Q: What does rVV10 give for a free-standing 2D crystal of ZrS2 (zirconium(IV) sulfide) in R-3m (number of layers: 1)?
A: The effective mass of electrons is 0.52 m_0.

Q: What does HSE give for the point defect Cl_O in tetragonal spinel GeCu2O4 (1/16 substitution)?
A: The calculated maximum gap around the Fermi energy is 1.239 eV and the calculated HOMO-LUMO gap is 0.000 eV.

Q: What does r²SCAN give for a K2TlVSe4(001) slab in I-42m (19.1 Å thick)?
A: The calculated Eg (direct) is 1.143 eV.

Q: What does HSE give for a TaSn(001) slab in P2_13 (13.5 Å thick)?
A: The WF is 4.17 eV.

Q: What does GGA-PBEsol give for CoPd3 in I4/mmm?
A: The DOS within ~0.2 eV of EF is 1.115 states/eV per atom, the ⟨vF⟩ is 2.990 10⁵ m/s, the spin polarisation near the Fermi level is -60.10 % and the maximum local spin moment is 2.092 μ_B.
When CoPd3 (alloy, Fm-3m) is measured, the ordered moment is 2 μB (for Co, neutron diffuse scattering).

Task: estimate the HSE result for a RuSbAs(010) slab in P2_1/c (6.4 Å thick).
Answer: E_vac − E_CBM 4.63 eV

Task: estimate the PET-MAD-S 1.6 (machine-learned potential) result for a BaAg2InSe4(100) slab in I-42m (7.2 Å thick).
Answer: surface energy 0.39 J/m²

Task: estimate the r²SCAN result for Cd8SeSTe6 in Pm.
Answer: harmonic average of the effective mass of holes over crystal directions 0.218 m_0 and alloy formation enthalpy from the R3m parent compounds Cd4STe3 and Cd4SeTe3 -0.382 meV/atom

Q: What does WC give for the (100) surface of TlIn4I5 in Immm (4.8 Å film) (remark: doubtful: it includes the strain energy of another functional's geometry)?
A: The surface energy is 0.14 J/m².

Task: estimate the r²SCAN result for the point defect Mo_Zr (site 1 of 4) in ordered Zr0.625Ti0.375N in Cmm2 (1/10 substitution).
Answer: substitutional energy 2.99 eV

Q: What does HSE06+D3(BJ) give for the point defect Zn_W in 2H-tungsten disulphide (1/8 substitution) (remark: doubtful)?
A: The total spin magnetic moment of the cell is 2 μ_B.

Q: What does WC give for a Nb2CrRu(110) slab in P4/mmm (6.6 Å thick)?
A: The calculated energy band gap is 0.00 eV.

Task: estimate the r²SCAN result for the (100) surface of Sc3SnO in P4/mbm (12.3 Å film).
Answer: DOS within ~0.2 eV of EF 0.902 states/eV per atom

Task: estimate the r²SCAN result for the neutral point defect V_Sb in BaIn2Sb in P4mm (calculated in a cell of 32 atoms).
Answer: average nearest-neighbor outward relaxation at the defect site -0.067 Å and largest displacement of a host atom 0.147 Å

Task: estimate the r²SCAN result for Ag substituting for Pt in Ir2Pt in P-3m1 (1 in 9).
Answer: DOS within ~0.4 eV of EF 1.081 states/eV per atom

Task: estimate the HSE result for Cs2RbScF6 in Fm-3m.
Answer: volume 21.1 Å3/atom

Q: What does HISS give for a PdGaAl(100) slab in I4mm (6.7 Å thick)?
A: The WF is 4.74 eV.

Q: What does r²SCAN give for Hf6InSb in Pm-3?
A: The DOS within ~0.4 eV of EF is 1.020 states/eV per atom.

Q: What does MACE-MPA-0 (machine-learned potential) give for Sc4TaP4N in Immm?
A: The volume is 16.5 Å3/atom.

Q: What does r²SCAN give for Tl4Ga4S6TeSe in Cm?
A: The average bond length from Te to its 6 closest atoms is 3.153 Å and the average bond length from Se to its 6 closest atoms is 3.127 Å.

Task: estimate the r²SCAN result for the (100) surface of IrB in P4/nmm (4.3 Å film).
Answer: WF 5.15 eV

Q: What does GGA-PBEsol give for the (100) surface of Y6SiTe3S2 in C2/m (10.0 Å film)?
A: The surface energy is 1.30 J/m².

Task: estimate the HSE result for a K2PtAs2(100) slab in Cmcm (12.6 Å thick).
Answer: calculated energy band gap 0.57 eV

Q: What does r²SCAN give for the neutral point defect Ge_Ag in CaAg2Ge2 in I4/mmm (calculated in a cell of 25 atoms)?
A: The DOS within ~0.4 eV of EF is 0.255 states/eV per atom.